DFT results

[PET-OMat-S (machine-learned potential)] CdAg3(0001) surface (space group P6_3/mmc, no. 194), 7.1 Å thick film: surface energy per unit area = 0.67 J m-2
[PET-OMAD-S (machine-learned potential)] VTaN2 (space group P321, no. 150): second-order elastic constant C44 = 186.5 GPa, frequency of the highest optical mode at Γ in the computed cell = 776.4 cm-1
[PET-OMAD-S (machine-learned potential)] Si2GeSn (space group R3m), (11-20) surface, 4.1 Å film, hydrogen-capped: surface energy γ relative to the bulk crystal and gas-phase H2 = 0.211 J m-2
[HSE06@PBE] wurtzite GaP (space group P63mc): computed bandgap energy = 2.16 eV [experiment: GaP (P63mc): band gap = 2.19 eV (nanostructure, film, 10 K, photoluminescence excitation)]
[PET-MAD-S 1.6 (machine-learned potential)] Sn4Pt(001) surface (space group Ccce, no. 68), 6.4 Å thick film: surface energy per unit area = 0.62 J m-2
[DFT (PBEsol)] Co3Ru2Si5 (space group P4/mmm, no. 123), neutral missing silicon atom (site 1 of 3), supercell size: 40 atoms: mean outward displacement of first-shell atoms from the defect site = 0.005 Å, maximum host-atom displacement = 0.128 Å
[HSE06@PBE] WZ InP: computed bandgap energy = 1.31 eV [experiment: InP (P63mc): band gap = 1.42 eV (nanostructure, 300 K, photoluminescence)]
[DFT (LDA)] Zr2N2ClBr (space group R3m): mean atomic volume = 17.2 A^3/atom
[DFT (r2SCAN)] AlSb(110) surface, 13.1 Å thick film: ionization energy = 5.08 eV [experiment: ionisation energy = 5.15 eV (single crystal, (110) face, photoelectric threshold)]
[rev-vdW-DF2] RbLaS2 (space group R-3m), Lu substituting for La, 1 in 7 (remark: doubtful: it includes the strain energy of another functional's geometry): substitution energy = 0.29 eV
[DFT (PBEsol)] B1 InN(001) surface, 4.7 Å thick film: electron work function = 4.30 eV
[DFT (PBE)] Zn8S6SeTe (space group Cm, no. 8): hole effective mass (harmonic mean over directions) = 0.349 mₑ
[r2SCAN+rVV10] WMo3Si8(010) surface (space group Immm, no. 71), 11.7 Å thick film: electron work function = 4.65 eV
[DFT (PBEsol)] layered TiLiO2(11-20) surface, 5.8 Å thick film: average distance from each atom to its closest neighbor = 1.928 Å, extent of the slab's atomic coordinates along the surface normal = 4.298 Å, smallest interatomic separation = 1.897 Å
[DFT (r2SCAN)] LaNaTe2(10-10) surface (space group R-3m, no. 166), 6.6 Å thick film: ionization energy = 4.53 eV
[r2SCAN+rVV10] CuSnO2 (space group P4mm, no. 99) (remark: doubtful: it relaxed to a cell whose proportions differ from the given one's by over 8%): D(E) averaged from about 0.2 eV below to about 0.2 eV above E_F = 0.303 states/eV per atom, Fermi velocity averaged over the Fermi surface = 4.242 10⁵ m/s
[DFT (PBE)] Heusler SnFeRu2(110) surface, 6.5 Å thick film: D(E) averaged from about 0.2 eV below to about 0.2 eV above E_F = 1.025 states/eV per atom, spin polarization P close to the Fermi level = 10.85 %, maximum atom-resolved spin moment = 3.140 Bohr magnetons
[DFT (PBE)] NaCl-type BaTe(110) surface, 12.5 Å thick film: surface energy per unit area = 0.51 J m-2
[DFT (LDA)] Ti2Pt2SiGe (space group P-4m2), neutral Pt-on-Ti antisite (site 1 of 2), 24-atom cell: mean outward displacement of first-shell atoms from the defect site = 0.074 Å, maximum host-atom displacement = 0.113 Å
[DFT (r2SCAN)] Al3Cu2Ir (space group C2/m, no. 12), cadmium replacing aluminum (14-fold site), 1/12 substitution (remark: doubtful: it includes the strain energy of another functional's geometry): substitution energy = 1.03 eV
[rigid-ion Morse (force field)] Sn3GeO8 (space group C222): mixing energy relative to SnO2 and GeO2 in the I41/amd structure = 26.96 meV atom⁻¹
[DFT (r2SCAN)] luzonite Ga3AlAs4: frequency of the highest optical mode at Γ in the computed cell = 362.2 cm-1, mixing energy relative to GaAs and AlAs in the F-43m structure = 3.176 meV atom⁻¹
[DFT (r2SCAN)] B2NP (space group R3m, no. 160), silicon replacing phosphorus, 1/7 substitution: lattice parameter a = 2.891 Å, c = 14.59 Å, mean dopant-site bond length (CN = 4) = 1.921 Å, ΔV/V (per-atom volumes) = 0.044 %
[PBE+D3(BJ)] Sn2SSe3 (space group P3m1, no. 156), niobium replacing tin (next to 6 Se), 1/8 substitution: substitution energy = -0.73 eV